Compound; Space group; Case; Theory; Remark; Result; expt.
Ba2SrCaTi4O12; I4/mmm, No. 139; -; PBEsol+U; doubtful: it includes the strain energy of another functional's geometry; energy relative to the composition-weighted average of BaSrTi2O6 and BaCaTi2O6 in their P4/mmm forms 0.135 meV atom⁻¹; -
AgCuSn; I4/mmm; (001) surface, 6.3 Å film; r2SCAN; doubtful; WF 4.11 eV; -
Hf3VSe8; -; isolated sheet; r2SCAN; doubtful; density of electronic states g(E) within roughly 0.4 eV on either side of the Fermi level 0.403 states/eV per atom; -
CsRb3Cl2Br2; I4/mmm, No. 139; -; PBE; doubtful; hole effective mass (harmonic mean over directions) 1.658 m0; -
ZrTa3C4; Pm-3m, No. 221; Si_C defect (next to 4 Ta and 2 Zr), substitution level 1/16; r2SCAN+D3(BJ)-ATM; -; density of electronic states g(E) within roughly 0.4 eV on either side of the Fermi level 0.306 states/eV per atom; -
Hf4ZrN5; I4/m, No. 87; neutral V_N defect (next to 5 Hf and 1 Zr), simulation box of 30 atoms; r2SCAN; -; density of electronic states g(E) within roughly 0.4 eV on either side of the Fermi level 0.309 states/eV per atom; -
θ-Al2O3; -; -; PBE; -; average volume per atom 9.7 Å^3/atom; volume 9.37 Å³/atom (diffraction)
Zn3SSe2(11-20); P3m1, No. 156; film 4.0 angstroms in thickness; HSE06@PBE; -; calculated band-gap energy 3.55 eV; -
GaAs(1 1 0); -; film 10.2 angstroms in thickness; r2SCAN; -; surface energy γ 0.73 J/m²; surface energy 0.87 J/m² ((110) face, fracture energy, fracture experiments)
W3MoS8; P-6m2, No. 187; As_S defect (site 1 of 4), substitution level 1/24; PBE; -; "calculated largest energy gap near the Fermi level 0.393 eV; calculated occupied-unoccupied gap 0.000 eV"; Mo0.25W0.75S2 (alloy, P63/mmc): band gap 2.27 eV (1 layer, 300 K, scanning tunnelling spectroscopy)
TiVSi2; Cmmm; -; PET-OMat-S (machine-learned potential); -; bulk modulus B 145 GPa; -
hexagonal GeO2(0001); -; film 9.6 angstroms in thickness; LDA; -; valence band maximum below the vacuum level 8.58 eV; -
MgZnO2(0 0 1); I4_1/amd, No. 141; film 8.6 angstroms in thickness; SevenNet-0+D3(BJ) (machine-learned potential); -; surface energy γ 1.12 J/m²; -
HfB2; -; film with its surfaces parallel to the (11-20) planes, roughly 8 Å in thickness, outermost Hf sites occupied by Mg; PBEsol; -; density of electronic states g(E) within roughly 0.2 eV on either side of the Fermi level 0.239 states/eV per atom; -
V5S4; I4/m, No. 87; Se_S defect, substitution level 1/12; r2SCAN; -; density of electronic states g(E) within roughly 0.4 eV on either side of the Fermi level 0.603 states/eV per atom; -
alpha-Si3N4; -; Ga_Si defect (site 2 of 2), substitution level 1/12; PET-OMat-S (machine-learned potential); -; substitutional energy 2.98 eV; -